DFT results

According to PET-OMat-S (machine-learned potential), GaInAs2 (R-3m, #166) (ε_biax = +1.6% in the (0001) plane, all other strains zero) has an energy relative to the unstrained cell of 4.445 meV/atom and a mean in-plane stress, positive in tension of 1.987 GPa. According to SCAN, Ge2Ga2Te5 (P-3m1, #164) has a density of states within about 0.2 eV of the Fermi level of 0.338 states/eV per atom. According to SevenNet-l3i5 (machine-learned potential), TaLaO2Te2 (R-3m, #166) has a bulk modulus of 111 GPa. According to SevenNet-l3i5 (machine-learned potential), CoMnSr2O6 (Fm-3m, #225) (-2.4% uniaxial deformation along [110], cell otherwise fixed) has an energy relative to the unstrained cell of 4.189 meV/atom and a uniaxial stress, positive in tension of -4.965 GPa. At the PBE+U level, EuNdTbO4 (Pnma) shows a volume of 15.5 Å³ per atom. According to DFT-PBE, PtIrSi2 (Pmn2_1, #31) has a density of 12.38 g/cm³, a mean distance to the nearest neighbour of 2.417 Å, a lattice constant a of 3.573 Å, a lattice constant b of 5.476 Å, a lattice constant c of 6.083 Å and a mean distance from the Pt site to its 10 nearest neighbours of 2.674 Å. At the DFT-PBE level, Ni3Zr2Ge2Si2 (Cmce, #64) shows a net magnetic moment of 0.00 μB per atom. At the DFT-PBE level, wurtzite ZnS (P6_3mc, #186) shows a volume of 20.2 Å³ per atom. Measurements on it find a volume of 19.81 Å³/atom (diffraction). At the DFT-r2SCAN level, TiMoHf2O8 (P-42m, #111) shows a largest spin moment on one atom of 1.645 μB. At the HSE06@PBE level, Sn3SiO8 (Immm, #71) (biaxially strained by +2.25% in the (001) plane) shows a theoretical smallest direct gap of 2.825 eV. At the DFT-r2SCAN level, W2Ta5C7 (R-3m, #166) (P = 2.5 GPa) shows a volume of 10.8 Å³ per atom. At the DFT-PBEsol level, Cd3HgZn2Te6 (P3m1) (at 6 GPa) shows a mean electron effective mass of 0.06 electron masses. At the DFT-r2SCAN level, Ru2FePb (Fm-3m) shows a mean Fermi velocity of 4.372 10⁵ m/s and a largest spin moment on one atom of 3.362 μB. At the DFT (LDA) level, AlB5P6 (Amm2, #38) (P = 1.5 GPa) shows a density of states within about 0.4 eV of the Fermi level of 0.082 states/eV per atom. At the DFT-PBEsol level, ScGaAl2N4 (Cm) shows a lowest optical phonon at the zone centre (negative if imaginary) of 171.8 cm⁻¹, a mean electronic relative permittivity of 5.578 and a long-wavelength refractive index (mean over directions) of 2.362. At the DFT-PBEsol level, Co2ZrSi2 (I4/mmm) (-3% biaxial strain in the (001) plane) shows a volume of 12.6 Å³ per atom. According to DFT-PBE, Dion–Jacobson layered perovskite Nb2LaCsO7 (+2.25% [001] uniaxial strain) has a theoretical band gap of 1.57 eV. According to DFT-PBE, AgMo5 (P2/m, #10) (+2% [001] uniaxial strain) has a lattice constant a of 2.696 Å, a lattice constant b of 4.445 Å, a lattice constant c of 8.119 Å, a density of 10.04 g/cm³, a mean distance to the nearest neighbour of 2.696 Å and a shortest distance from Ag to its first shell of neighbours of 2.696 Å. At the MACE-MPA-0 (machine-learned potential) level, Sn2SeCTe5 (P3m1, #156) (remark: doubtful: it includes the strain energy of another functional's geometry) shows a formation energy of 0.37 eV per atom. At the DFT (LDA) level, high-pressure rhombohedral KO3Cl shows a formation energy of -1.00 eV per atom. Experimentally, KO3Cl (monoclinic, P21/m) has a formation enthalpy of -93.5 kcal/mol (298 K). At the DFT-PBEsol level, VBiPb2O6 (P4/mmm, #123) (remark: not the ground state) shows a net magnetic moment of 0.10 μB per atom. At the MACE-MPA-0 (machine-learned potential) level, Al3PNSb (Imm2, #44) (remark: doubtful: it relaxed to a cell whose proportions differ from the given one's by over 8%) shows a shear modulus (Hill average) of 27.04 GPa and a Young's modulus (Hill average) of 73.96 GPa. At the PET-MAD-S 1.6+D3(BJ) (machine-learned potential) level, GeSSe (P3m1, #156) shows an elastic constant C44 of 8.65 GPa. According to Buckingham (force field), bronze-phase TiO2 (+2.4% [010] uniaxial strain) has an energy relative to the unstrained cell of 6.037 meV/atom and a uniaxial stress, positive in tension of 6.609 GPa. At the DFT-PBE level, a 2D slab of BiSbSeTe2 (uniaxial ε = -3% along the shortest lattice translation) shows an ionization potential of 4.93 eV. At the MACE-MPA-0 (machine-learned potential) level, TiTaO4 (P2_1/c, #14) shows a lowest optical phonon at the zone centre (negative if imaginary) of -114.8 cm⁻¹. According to SevenNet-0 (machine-learned potential), ReTiGe (P-62m, #189) has a formation energy of -0.47 eV per atom. According to DFT-PBE, Al6ZnPd (Pmmm, #47) has a formation energy of -0.20 eV per atom. At the DFT-PBEsol level, FeCrB4 (P-6m2, #187) shows a lattice constant a of 2.775 Å, a lattice constant c of 6.926 Å, a density of 5.432 g/cm³, a mean distance to the nearest neighbour of 1.866 Å, a shortest distance from Cr to its first shell of neighbours of 2.121 Å and a longest distance from Cr to its first shell of neighbours of 2.131 Å. According to DFT-PBE, NbGaCGe (P3m1, #156) has a formation energy of 0.25 eV per atom. At the GLLB-SC level, full-Heusler AlFe2Nb (Fm-3m, #225) shows a theoretical band gap of 0.67 eV. According to DFT-r2SCAN, wurtzite CdSe (remark: without LO-TO splitting) has a highest zone-center phonon frequency of 185 cm⁻¹.